DFT-r2SCAN gives antiperovskite La3InO [Pm-3m] (under 0.5 GPa) a mean atomic volume of 26.1 Å^3/atom. DFT-PBEsol gives ordered Ga0.25Al0.75N [R3m] (under 8 GPa) a mean atomic volume of 10.3 Å^3/atom. DFT-PBEsol gives GeVAsO6 [P312] a mean atomic volume of 10.9 Å^3/atom. DFT-HSE06 predicts that rhombohedral perovskite LaCuO3 (+2.4% uniaxial strain parallel to [11-20]) (remark: doubtful: it relaxed to a cell whose proportions differ from the given one's by over 8%) has a mean atomic volume of 11.8 Å^3/atom. Experimentally, unstrained LaCuO3 (R-3c) has a volume of 11.54 Å³/atom (diffraction). PET-OMAD-S+D3(BJ) (machine-learned potential) predicts that InAl2BN4 [P-42m] (under 10 GPa) has a mean atomic volume of 9.7 Å^3/atom. DFT-r2SCAN predicts that Ta2PdAu3 [P4mm] has a mean atomic volume of 16.9 Å^3/atom. DFT-r2SCAN predicts that NaAg3ZrSe4 [P-43m] ((111) in-plane biaxial strain of -1%) has a mean atomic volume of 27.8 Å^3/atom. DFT-r2SCAN predicts that Ba2Cd [C2/m] has a mean atomic volume of 47.2 Å^3/atom. Measurements on Ba2Cd (I4/mmm) find a volume of 46.23 Å³/atom (diffraction). r2SCAN+D3(BJ) gives SiCl3 [R-3] (under 6 GPa) a mean atomic volume of 21.8 Å^3/atom. vdW-DF2 predicts that ordered FeSi0.25Ge0.75 [Im-3m] has a mean atomic volume of 12.7 Å^3/atom. DFT-PBEsol gives ordered Ga0.75Al0.25P [Pmm2] a mean atomic volume of 20.2 Å^3/atom. DFT-r2SCAN predicts that KGeF3 [P2_1/m] has a mean atomic volume of 18.4 Å^3/atom.